{"compound": "Y5Rh2O12", "space_group": "C2/m, No. 12", "method": "HSE06", "remark": "doubtful", "theoretical energy band gap [eV]": 0.44}
{"compound": "KBe4As3", "space_group": "P4/mmm, No. 123", "method": "HSE06", "ρ [g/cm³]": 3.585, "mean NN distance [Å]": 2.415, "lattice parameter along the a axis [Å]": 3.752, "lattice constant c [Å]": 9.869, "mean distance between the potassium site and the 20 closest atoms [Å]": 3.715}
{"compound": "CdZnSSe", "space_group": "P63mc, No. 186", "method": "BEEF-vdW", "theoretical minimum direct energy gap [eV]": 1.073, "expt.": "Cd0.5Zn0.5S0.5Se0.5 (wurtzite, P63mc): band gap 2.43 eV (film, 300 K, optical transmission)"}
{"compound": "Pd2CuSn4", "space_group": "R-3m", "method": "PET-MAD-S 1.6 (machine-learned potential)", "lowest ω_opt(Γ) (< 0 if imaginary) [cm^-1]": 56.85}
{"compound": "Fe3In", "space_group": "P63/mmc, No. 194", "system": "++− spin pattern", "method": "r2SCAN", "remark": "doubtful", "energy referenced to the calculation started from parallel spins [meV per Fe atom]": 363.9}
{"compound": "V7Rh", "space_group": "I4/mmm, No. 139", "system": "biaxially strained by -3% in the (001) plane", "method": "r2SCAN", "lattice parameter along the a axis [Å]": 4.083, "lattice constant c [Å]": 12.27, "ρ [g/cm³]": 7.460, "mean NN distance [Å]": 2.522, "smallest first-neighbour distance of vanadium [Å]": 2.508, "longest V–neighbour distance in the first coordination sphere [Å]": 3.124}
{"compound": "MnPt4Zn", "space_group": "P4/mmm, No. 123", "method": "SOGGA11", "remark": "not the ground state", "magnetization M [μB/atom]": 0.69}
{"compound": "CrBO4", "space_group": "I-4", "method": "r2SCAN-L", "effective mass of electrons [mₑ]": 4.82}
{"compound": "MoO3", "space_group": "P6/mmm, No. 191", "method": "MACE-MPA-0 (machine-learned potential)", "V/N [Å^3/atom]": 11.0, "expt.": "MoO3 (Pnma): volume 12.68 Å³/atom (diffraction)"}
{"compound": "AuNi2InSn4", "space_group": "P-3m1, No. 164", "system": "biaxially strained by -1% in the (11-20) plane", "method": "HSE06", "theoretical energy band gap [eV]": 0.00}
{"compound": "Ti2ReSSe5", "space_group": "Cm", "system": "on the lattice of Mo2ReSSe5", "method": "vdW-DF", "average DOS within approximately ±0.2 eV of the Fermi level [states/eV per atom]": 0.781}
{"compound": "Na2MgBr2Cl2", "space_group": "I4/mmm, No. 139", "method": "r2SCAN+SOC", "theoretical energy band gap [eV]": 4.58}
{"compound": "Al5N2As2Sb", "space_group": "R3m, No. 160", "method": "mTASK", "average DOS within approximately ±0.2 eV of the Fermi level [states/eV per atom]": 0.061}
{"compound": "TaRuFeIn", "space_group": "F-43m, No. 216", "method": "HSE12s", "V/N [Å^3/atom]": 15.0}
{"compound": "Y2TaNbO8", "space_group": "P2, No. 3", "method": "PBEsol", "mean distance between the yttrium site and the 8 closest atoms [Å]": 2.349}
{"compound": "Hf6CoSe2", "space_group": "P-62m", "system": "+0.8% uniaxial strain along [1-100]", "method": "r2SCAN", "lattice parameter along the a axis [Å]": 7.479, "lattice constant c [Å]": 3.484, "ρ [g/cm³]": 12.73, "mean NN distance [Å]": 2.700, "smallest first-neighbour distance of cobalt [Å]": 2.517, "longest Co–neighbour distance in the first coordination sphere [Å]": 2.524}